{"compound": "HfMoS4", "system": "sheet", "method": "r²SCAN", "density of states within about 0.2 eV of the Fermi level [states/eV per atom]": 0.383, "spin polarisation near the Fermi level [%]": 68.43}
{"compound": "GeZrO4", "space_group": "Cmmm", "method": "PW91", "mean electron mass [electron masses]": 0.33}
{"compound": "LuNi2Si2", "space_group": "I4/mmm", "system": "-3% biaxial strain in the (001) plane", "method": "r²SCAN", "density of states within about 0.2 eV of the Fermi level [states/eV per atom]": 0.687, "energy relative to the unstrained cell [meV/atom]": 18.66, "mean in-plane stress, positive in tension [GPa]": -6.750}
{"compound": "Zr2Nb3N5", "space_group": "R-3m", "system": "at 20 GPa", "method": "DFT-LDA", "density of states within about 0.2 eV of the Fermi level [states/eV per atom]": 0.381}
{"compound": "Li3PO4", "space_group": "Pnma", "system": "-1% biaxial strain in the (001) plane", "method": "MACE-MPA-0 (machine-learned potential)", "energy relative to the unstrained cell [meV/atom]": 0.972, "mean in-plane stress, positive in tension [GPa]": -1.531}
{"compound": "trigonal HfSeTe", "space_group": "#156", "system": "at 2 GPa", "method": "DFT-LDA", "density of states at the Fermi level [states/eV per atom]": 0.287, "mean Fermi velocity [10⁵ m/s]": 4.398}
{"compound": "VNbSe4", "space_group": "Cmmm", "method": "GGA-PBE", "density of states within about 0.2 eV of the Fermi level [states/eV per atom]": 0.721, "spin polarisation near the Fermi level [%]": 17.86, "largest spin moment on one atom [μB]": 0.563}
{"compound": "trigonal BaSr2O3", "space_group": "#164", "system": "-1% uniaxial strain along [0001]", "method": "GGA-PBEsol", "lowest optical phonon at the zone centre (negative if imaginary) [cm⁻¹]": 67.77}
{"compound": "orthorhombic ordered Ti0.5Hf0.5O2", "space_group": "#65", "system": "+1.6% biaxial strain in the (001) plane", "method": "HSE", "calculated band gap [eV]": 3.66, "observed": "Ti0.5Hf0.5O2 (orthorhombic, Pbcn): optical gap 3.42 eV (nanostructure, nanocrystalline sputtered film, allowed indirect transition, optical transmission)"}
{"compound": "Hf2TaNbC4", "space_group": "Imma", "system": "Imma order with 62% unlike pairs", "method": "revPBE", "remark": "doubtful: it includes the strain energy of another functional's geometry", "energy of formation [eV per atom]": -0.81}
{"compound": "monoclinic Sc2GaBiO6", "space_group": "#8", "method": "r²SCAN", "remark": "doubtful", "hole mass (harmonic mean over directions) [m_e]": 1.646}
{"compound": "rock-salt AgCl", "space_group": "Fm-3m", "system": "+3% uniaxial strain along [001]", "method": "r²SCAN", "lowest optical phonon at the zone centre (negative if imaginary) [cm⁻¹]": 77.49, "mean electronic relative permittivity": 4.489, "observed": "unstrained AgCl (Fm-3m): electronic permittivity 4"}
{"compound": "tetragonal MnFe3", "space_group": "#123", "method": "PW91", "net moment [μB per atom]": 1.77}
{"compound": "W2NbCN2", "space_group": "P3m1", "method": "PET-OMAD-S (machine-learned potential)", "energy of formation [eV per atom]": -0.57}
{"compound": "monoclinic PbGe2SiO8", "space_group": "#5", "system": "+1% uniaxial strain along [100], other dimensions held", "method": "GGA-PBE", "mean distance to the nearest neighbour [Å]": 1.751, "shortest distance from Si to its first shell of neighbours [Å]": 1.648, "longest distance from Si to its first shell of neighbours [Å]": 1.649}
{"compound": "monoclinic TaW3Mo2", "space_group": "#8", "system": "-3% uniaxial strain along [010], other dimensions held", "method": "DFT-LDA", "density of states within about 0.2 eV of the Fermi level [states/eV per atom]": 0.417, "energy relative to the unstrained cell [meV/atom]": 22.65, "uniaxial stress, positive in tension [GPa]": -16.04}